According to HSE06, Ir$_{2}$BaO$_{6}$ [#146] has a calculated minimum direct band gap of 0.97 eV. At the HSE06 level, LuSe2Br2 [P-1] shows a calculated minimum direct band gap of 2.11 eV and a calculated band gap including spin-orbit coupling of 1.94 eV. At the r2SCAN+U level, Li$_{4}$Fe$_{3}$SbP$_{4}$O$_{16}$ [#1] shows a calculated minimum direct band gap of 1.89 eV and a calculated band gap including spin-orbit coupling of 1.63 eV. According to HSE06, PdBaRbF$_{6}$ [#74] has a calculated minimum direct band gap of 3.27 eV. At the HSE06 level, U$_{3}$TlO$_{9}$ [#65] shows a calculated minimum direct band gap of 2.80 eV. According to HSE06, YbLi$_{4}$N$_{2}$ [#141] has a calculated minimum direct band gap of 0.79 eV, a calculated band gap including spin-orbit coupling of 0.33 eV and a calculated lowest direct energy gap with spin–orbit effects of 0.33 eV. According to r2SCAN+rVV10, Na2CaI2Br2 [C2/m] has a calculated minimum direct band gap of 3.87 eV and a calculated band gap including spin-orbit coupling of 3.59 eV. According to HSE06, HfRhLi$_{4}$O$_{6}$ [#5] has a calculated minimum direct band gap of 1.77 eV. According to HSE06, orthorhombic potassium thiocyanate has a calculated minimum direct band gap of 5.35 eV and a calculated band gap including spin-orbit coupling of 5.25 eV. According to HSE06, Zr$_{2}$CrNa$_{2}$Se$_{6}$ [#12] has a calculated minimum direct band gap of 0.87 eV. At the r²SCAN level, Rh$_{4}$Cu$_{3}$LaO$_{12}$ [#204] shows a calculated minimum direct band gap of 0.11 eV. Experimentally, Ag2V4O11 (C2/m) has a band gap of 2.0 eV (nanostructure, diffuse reflectance). At the GW (G0W0 from r2SCAN) level, epsilon-silver vanadium oxide [#12] shows a calculated minimum direct band gap of 1.95 eV, a quasiparticle weight at the valence band maximum of 0.70, a Z factor at the conduction band edge of 0.70, a calculated band gap including spin-orbit coupling of 1.73 eV and a calculated lowest direct energy gap with spin–orbit effects of 1.93 eV. At the r2SCAN+rVV10 level, AcPm$_{2}$Cs$_{3}$Te$_{6}$ [#12] (remark: 4f levels left out) shows a calculated minimum direct band gap of 2.13 eV, a calculated band gap including spin-orbit coupling of 1.44 eV and a calculated lowest direct energy gap with spin–orbit effects of 1.99 eV. According to HSE06, C$_{4}$H$_{10}$Cl$_{4}$O$_{2}$W [#9] has a calculated minimum direct band gap of 1.60 eV. According to HSE06, Hf$_{7}$Cu$_{4}$S$_{16}$ [#160] has a calculated minimum direct band gap of 1.21 eV, a calculated band gap including spin-orbit coupling of 1.19 eV and a calculated lowest direct energy gap with spin–orbit effects of 1.19 eV. According to HSE06, CrCa$_{3}$N$_{4}$ [#31] has a calculated minimum direct band gap of 2.93 eV and a calculated band gap including spin-orbit coupling of 2.82 eV. According to HSE06, AlCsH [#166] has a calculated minimum direct band gap of 0.42 eV, a calculated band gap including spin-orbit coupling of 0.36 eV and a calculated lowest direct energy gap with spin–orbit effects of 0.42 eV. According to GW (G0W0 from r2SCAN), Ba2Zn3As2O2 [I4/mmm] has a calculated minimum direct band gap of 1.28 eV, a quasiparticle weight at the valence band maximum of 0.77, a Z factor at the conduction band edge of 0.78, a calculated band gap including spin-orbit coupling of 1.16 eV and a calculated lowest direct energy gap with spin–orbit effects of 1.18 eV. At the HSE06 level, In$_{3}$MnNa$_{3}$O$_{8}$ [#166] shows a calculated minimum direct band gap of 3.82 eV. According to HSE06, Ag5VS4F2 [Amm2] has a calculated minimum direct band gap of 1.35 eV and a calculated band gap including spin-orbit coupling of 1.09 eV. According to HSE06, Cs$_{6}$Te$_{2}$Se [#71] has a calculated minimum direct band gap of 2.74 eV, a calculated band gap including spin-orbit coupling of 2.49 eV and a calculated lowest direct energy gap with spin–orbit effects of 2.59 eV. According to HSE06, Mg3ReH7 [P63/mmc] has a calculated minimum direct band gap of 3.71 eV, a calculated band gap including spin-orbit coupling of 3.53 eV and a calculated lowest direct energy gap with spin–orbit effects of 3.58 eV. According to r2SCAN+rVV10, Zr$_{7}$Cs$_{3}$BCl$_{20}$ [#167] has a calculated minimum direct band gap of 1.43 eV. At the HSE06 level, C13H13F3N2O4S [P-1] shows a calculated minimum direct band gap of 3.72 eV and a calculated band gap including spin-orbit coupling of 3.72 eV.